DFT results

RhO2F6 (space group P-1), at 4 GPa / r2SCAN+D3(BJ) / mean atomic volume 11.6 Å^3/atom; vs experiment: RhO2F6 (P-1) at ambient pressure: volume = 12.90 Å³/atom (diffraction)
Ga5P4Sb (space group Imm2) / DFT (PBEsol) / mean atomic volume 21.6 Å^3/atom
AgZnPO4 (space group I-4, No. 82) / MACE-MPA-0 (machine-learned potential) / mean atomic volume 14.5 Å^3/atom; vs experiment: AgZnPO4 (P21/c): volume = 14.08 Å³/atom (296 K, diffraction)
LaMoN3 (space group Pmc21) / r2SCAN-L / mean atomic volume 13.8 Å^3/atom
InGa2P3 (space group P3m1, No. 156), (0001) plane strained biaxially by -0.8% / SG4 / mean atomic volume 21.4 Å^3/atom
Au6LiAg (space group Cmmm, No. 65) / PET-OMat-S (machine-learned potential) / mean atomic volume 17.4 Å^3/atom
Mn2CoSn (space group F-43m), -2% biaxial strain in the (111) plane / MS-PBEl / mean atomic volume 14.4 Å^3/atom
TlF (space group P4/nmm) / vdW-DF3-opt2 / mean atomic volume 21.3 Å^3/atom; vs experiment: volume = 21.91 Å³/atom (diffraction)
BaAu2InS4 (space group I222, No. 23) / DFT (PBEsol) / mean atomic volume 23.5 Å^3/atom
ordered Mg0.5Zn0.5S (space group R3m, No. 160) / PBEsol+D3(BJ) / mean atomic volume 20.7 Å^3/atom
LaV2Si2C (space group P4/mmm, No. 123) / DFT (PBEsol) / mean atomic volume 15.0 Å^3/atom
BeCd2ZnTe4 (space group R3m), +2% biaxial strain in the (0001) plane / PET-OMAD-S (machine-learned potential) / mean atomic volume 30.3 Å^3/atom
MgAs2 (space group I4122, No. 98) / SevenNet-0 (machine-learned potential) / mean atomic volume 24.8 Å^3/atom
Mg2HfZr7Zn2 (space group I4mm), +1% uniaxial strain along [001] / DFT (PBEsol) / mean atomic volume 21.0 Å^3/atom
LaCo2NiC (space group P4/mmm, No. 123) / DFT (PBEsol) / mean atomic volume 12.4 Å^3/atom
LiNbO3-type TiFeO3 / DFT (PBEsol) / mean atomic volume 10.0 Å^3/atom; vs experiment: TiFeO3 (R-3): volume = 10.53 Å³/atom (diffraction)